Ag2PS3 (P-1) was studied in r2SCAN+D4, where its net spin moment equals 0.00 μB per atom. Within HSE, K4Hg2I3Br5 (P1) is found to have a calculated bandgap energy of 3.23 eV. Within r²SCAN, KMnO2 (C2/m) is found to have a current spin polarization along the optimal direction of 0.0 %, a max. AM spin splitting of 0.00 eV and a mean altermagnetic spin-splitting energy ⟨ΔE⟩ of 0.000 eV. CrMoCl6 (P-31m) was studied in r2SCAN+U, where its highest magnetic moment on any atom equals 2.70 Bohr magnetons, its magnetisation μ_0M equals 0.00 T and its ferromagnetic stabilization energy relative to the lowest competing magnetic order equals -72 meV per magnetic atom. Within HSE, Li3FeSe2I2 (P-4m2) is found to have a calculated minimum direct band gap of 2.16 eV and a calculated density of 3.75 g cm⁻³. Ti3Ni4Al (P4/mmm) was studied in GGA-PBE, where its calculated density equals 6.32 g cm⁻³, its energy of cohesion equals 5.25 eV atom⁻¹ and its electronic DOS g(E_F) equals 1.17 per eV per atom. NbIBr3 (C2/m) was studied in r²SCAN, where its ΔE_f equals -0.93 eV atom⁻¹. Ta4PbAs3 (Pmm2) was studied in r²SCAN, where its net spin moment equals 0.00 μB per atom. In the lab, CuAuF5 (P-1) shows a volume of 13.74 Å³/atom (diffraction). CuAuF5 (P-1) was studied in GGA-PBE, where its atomic volume equals 15.0 Å^3/atom. Cd4Br3Cl5 (P-3m1) was studied in HSEsol, where its net spin moment equals 0.00 μB per atom. Ti4H7 (P-43m) was studied in GGA-PBE, where its calculated density equals 3.87 g cm⁻³, its energy relative to the most stable decomposition products equals 2 meV atom⁻¹, its energy of cohesion equals 3.83 eV atom⁻¹ and its electronic DOS g(E_F) equals 0.55 per eV per atom. In the lab, Ge (Fd-3m) shows a cohesive energy of 372 kJ/mol (bulk heat of sublimation). In the lab, Ge (α, Fd-3m) shows a density of 5.32 g/cm³. Ge (P-3m1) was studied in r²SCAN, where its calculated density equals 5.32 g cm⁻³, its energy relative to the most stable decomposition products equals 83 meV atom⁻¹, its energy of cohesion equals 3.80 eV atom⁻¹ and its electronic DOS g(E_F) equals 0.16 per eV per atom. Within r²SCAN, Nb2In2Pb13S3 (P-6m2) is found to have a calculated density of 9.80 g cm⁻³, an energy relative to the most stable decomposition products of 30 meV atom⁻¹, an energy of cohesion of 3.46 eV atom⁻¹ and an electronic DOS g(E_F) of 0.41 per eV per atom. Li6Nd3C (I4/mmm) was studied in r2SCAN+rVV10, where its atomic volume equals 24.0 Å^3/atom. Measurements on HgSe (F-43m) find a formation enthalpy of -10.4 kcal/mol (298 K). Within GGA-PBE, HgSe (P6_3/mmc) is found to have a ΔE_f of 0.01 eV atom⁻¹. In the lab, Ni(OH)3 (phase not stated) shows a formation enthalpy of -669 kJ/mol (298 K). Ni(OH)3 (P1) was studied in r2SCAN+U+rVV10, where its ΔE_f equals -1.03 eV atom⁻¹.